## LiAlSe2 in I-42d
PET-OMAD-S+D3(BJ) (machine-learned potential) results
volume: 22 Å³ per atom

## Ag2InBS4 in I-4
HSE06 results
volume: 20 Å³ per atom

## Zr2TiSi2 in P4/mbm
SG4 results
volume: 17 Å³ per atom

## NaLiPbGeCl6 in R3
HSE06 results
volume: 29 Å³ per atom

## Cu2O in P43212
r2SCAN results
volume: 13 Å³ per atom
experiment: Cu2O (Pn-3m): volume = 12.97 Å³/atom (diffraction)

## MnZn in Pm-3m
PET-OMat-S (machine-learned potential) results
volume: 14 Å³ per atom
experiment: volume = 14.47 Å³/atom (diffraction)

## ordered K0.6Na0.4I in Immm
PBEsol results
volume: 39 Å³ per atom

## monoclinic GaTe in C2/m
r2SCAN+D3(BJ) results
volume: 30 Å³ per atom
experiment: volume = 29.94 Å³/atom (diffraction)

## Ca2Hf3O8 in C2/m
r2SCAN results
volume: 14 Å³ per atom

## Sc4TaP3N2 in Imm2
r2SCAN results
volume: 15 Å³ per atom

## Fe5Ni4Ir2Ga in P1
PBEsol results
volume: 12 Å³ per atom

## TaVSi2As2 in P4mm
SevenNet-0 (machine-learned potential) results
volume: 15 Å³ per atom